First-principles data

crystal & symmetry & case & functional & remark & result & measured \\
\hline
NiCuSn2 & Pnnm & - & WC & - & D(E) averaged from about 0.2 eV below to about 0.2 eV above E$_F$ 0.417 states/eV per atom & - \\
realgar (AsS) & P2$_1$/c, no. 14 & - & r2SCAN+D3(BJ) & - & lattice constant a 6.592 angstrom; b lattice parameter 13.53 angstrom; lattice parameter c 9.751 angstrom; calculated density 3.563 g/cc; average nearest-neighbor distance ⟨d$_{NN}$⟩ 2.239 angstrom; angle β between the conventional lattice vectors a and c 113.5 ° & a = 9.33, b = 13.568, c = 6.593 Å (realgar (alpha-As4S4), monoclinic, 303 K, X-ray powder diffraction, on the paper's own axes), density = 3.5 g/cm³ (α, 298 K) \\
NiCo$_4$Rh$_2$ & Imm2, no. 44 & -2.4% biaxial strain in the (100) plane & PET-OMat-S (machine-learned potential) & - & E(ε) − E(0) 16.91 meV atom⁻¹; avg. in-plane stress (+ = tension) -9.777 GPa & - \\
MoVS$_2$Se$_2$ & P$\bar{6}$m2, no. 187 & - & PBE & doubtful: it includes the strain energy of another functional's geometry & E$_f$ -0.8 eV atom⁻¹ & - \\
Sn$_2$PbBaO$_6$ & P4/mmm, no. 123 & - & r2SCAN & - & theoretical lowest direct band-gap energy E$_{dir}$ 1.914 eV & - \\
NiAs-type SnCu & P63/mmc & +0.5% uniaxial strain along [0001] & LDA & - & lowest zone-centre optic mode frequency (negative when imaginary) 125.0 cm^-1 & - \\
Mo$_3$TiS$_8$ & Imm2, no. 44 & - & GFN1-xTB (tight binding) & doubtful: it relaxed to a cell whose proportions differ from the given one's by over 8% & D(E) averaged from about 0.4 eV below to about 0.4 eV above E$_F$ 0.400 states/eV per atom & - \\
ScGaO3 & P63/mmc & +1.2% biaxial strain in the (11-20) plane & r2SCAN & - & lattice constant a 3.307 angstrom; lattice parameter c 11.90 angstrom; calculated density 4.851 g/cc; average nearest-neighbor distance ⟨d$_{NN}$⟩ 1.975 angstrom; minimum first-shell distance around Ga 1.896 angstrom; longest Ga–neighbour distance in the first coordination sphere 1.970 angstrom & - \\
ordered AlAs$_{0.5}$Sb$_{0.5}$ & P$\bar{4}$m2, no. 115 & +2% uniaxial strain along [110] & PBE & - & atomic volume 27 Å^3/atom & - \\
Cu$_3$IBr$_2$ & P$\bar{3}$m1, no. 164 & - & AM05 & doubtful & D(E) averaged from about 0.2 eV below to about 0.2 eV above E$_F$ 0.130 states/eV per atom & - \\
TiVSi$_2$ & Cmmm, no. 65 & - & vdW-DF-cx & - & atomic volume 14 Å^3/atom & - \\
ordered Hf$_{0.5}$Zr$_{0.5}$S$_2$ & - & atomically thin sheet & r2SCAN & - & lattice constant a 3.664 angstrom; b lattice parameter 6.349 angstrom; average nearest-neighbor distance ⟨d$_{NN}$⟩ 2.546 angstrom; thickness excluding van der Waals radii 2.872 angstrom & - \\
wurtzite CdTe & - & - & PBEsol & - & atomic volume 34 Å^3/atom & CdTe (F-43m): volume = 34.01 Å³/atom (diffraction) \\
Lu2GaAlO6 & Cm & - & MACE-MPA-0 (machine-learned potential) & - & E$_f$ -3.2 eV atom⁻¹ & - \\
Zn$_6$MgO$_7$ & R3m, no. 160 & - & rigid-ion Morse (force field) & - & VRH shear modulus G 36.73 GPa; Hill-averaged Young's modulus 101.7 GPa; elastic constant C$_{11}$ 219.0 GPa; elastic constant C$_{12}$ 119.6 GPa; elastic constant C$_{13}$ 101.8 GPa; elastic constant C$_{33}$ 236.4 GPa & - \\
Ni$_3$Li$_2$SbO$_8$ & R$\bar{3}$m, no. 166 & - & CHGNet 0.3.0 (machine-learned potential) & - & atomic volume 11 Å^3/atom & - \\
La3Si2N3O4 & Immm & +1.5% biaxial strain in the (001) plane & PBE & - & theoretical band gap 1.2 eV & - \\
ordered Hf$_{0.5}$Zr$_{0.5}$ReSi & Amm2, no. 38 & -2.25% uniaxial strain along [100] & PBEsol & - & D(E) averaged from about 0.4 eV below to about 0.4 eV above E$_F$ 0.252 states/eV per atom & - \\
SnTiBa$_2$O$_6$ & P4/mmm, no. 123 & - & rigid-ion Morse (force field) & - & atomic volume 13 Å^3/atom & - \\
ordered Ge$_{0.75}$Si$_{0.25}$O$_2$ & Cmmm, no. 65 & - & PBEsol & - & calculated density 5.740 g/cc; average nearest-neighbor distance ⟨d$_{NN}$⟩ 1.833 angstrom; lattice constant a 6.162 angstrom; b lattice parameter 6.185 angstrom; lattice parameter c 5.677 angstrom; avg. NN distance at the Ge site (6 neighbors) 1.890 angstrom & - \\
Cd4HgTe5 & R3m & -1.6% biaxial strain in the (0001) plane & PET-OMat-S (machine-learned potential) & - & E(ε) − E(0) 3.716 meV atom⁻¹; avg. in-plane stress (+ = tension) -1.052 GPa & - \\
Zn$_2$TlNaF$_6$ & Pmm2, no. 25 & - & SCAN & - & electron effective mass m* 0.61 m_0 & - \\
CoAgCu & Imm2 & at 6 GPa & PBEsol & doubtful: the average over energy may be far from the value at the Fermi level itself, and can even change the other way & D(E) averaged from about 0.2 eV below to about 0.2 eV above E$_F$ 1.344 states/eV per atom & - \\
Ta$_3$Hf$_3$C$_4$ & P3m1, no. 156 & - & PBE & doubtful: it includes the strain energy of another functional's geometry & E$_f$ -0.6 eV atom⁻¹ & - \\